| crystal | symmetry | case | experiment | theory | result |
|---|---|---|---|---|---|
| In6AlSb7 | R3m | -2% uniaxial strain along [0001] | - | PBEsol | elastic strain energy 2.967 meV atom⁻¹; uniaxial stress (tension positive) -1.385 GPa |
| C13H10N4O5 | C2 | +3% biaxial strain in the (010) plane | C13H10N4O5 (C2): a = 20.95, b = 4.712, c = 6.715 Å (single crystal, single-crystal X-ray diffraction, on the paper's own axes) | HSE06+D3 | a 21.41 Å; b 4.598 Å; lattice constant c 6.924 Å; D_calc 1.531 g/cm3; mean distance to the closest neighbouring atom 1.148 Å; minimum first-shell coordination distance d_min of C 1.080 Å |